First-principles data

* As2Mg2Y (P-3m1, no. 164): BEEF-vdW (remark: doubtful: it includes the strain energy of another functional's geometry) heat of formation -0.83 eV per atom
* MnMoV2 (P4/mmm, no. 123), Re on the Mn site (Re_Mn), substituted fraction x = 1/8: GGA-PBEsol density of states within about 0.4 eV of the Fermi energy 0.616 states/eV per atom
* B4ScV(11-20) surface (P6/mmm, no. 191), 7.6 Å thick: GGA-PBEsol specific surface energy 3.61 J/m²
* MnCo (P-3m1), (10-10) surface, 8.5 Å film: MEAM (force field) specific surface energy 1.63 J/m²
* SnGeSi14 (R3m), neutral Si vacancy (site 14 of 14), 48-atom cell, from the pure elements: r2SCAN+rVV10 E_f 1.65 eV
* HfSe3TeTi (Pm, no. 6), neutral Hf vacancy defect (Vac_Hf), supercell size: 24 atoms: optB88-vdW (remark: doubtful: the cell, or its vacuum, may be too small for this result) density of states within about 0.4 eV of the Fermi energy 0.354 states/eV per atom
* AlB2-type chromium diboride (P6/mmm, no. 191): PET-OMat-S (machine-learned potential) volume 7.6 Å^3/atom [experimental value: volume = 7.82 Å³/atom (diffraction)]
* KScS2 (R-3m), (11-20) surface, 5.7 Å film: HISS calculated band gap 3.08 eV
* chromium tetraboride (CrB4) (Immm, no. 71): PBEsol+DMFT highest long-lived on-site d-electron moment in the paramagnetic (PM) phase 0.094 Bohr magnetons, maximum equal-time d-shell moment 1.779 Bohr magnetons, quasiparticle mass enhancement 1.108
* A15 Nb3Te: GGA-PBEsol ν_VRH 0.277, polycrystalline longitudinal sound velocity 5.725 km/s, transverse wave speed cT in a polycrystalline solid 3.178 km/s, Debye temperature from elastic constants 403.6 K
* AgI2Rb (I-4m2, no. 119), Br on the I site (Br_I), substituted fraction x = 1/18: HSE a 4.564 angstrom, lattice parameter c 15.29 angstrom, average nearest-neighbor distance at the 2-coordinate dopant site 2.772 angstrom, change in average atomic volume -0.895 %
* AgPd2Se4 (I4_1/amd, no. 141), Cu on the Ag site (Cu_Ag), substituted fraction x = 1/4: GGA-PBEsol a 7.474 angstrom, lattice parameter c 10.59 angstrom, average nearest-neighbor distance at the 4-coordinate dopant site 2.419 angstrom, change in average atomic volume -1.911 %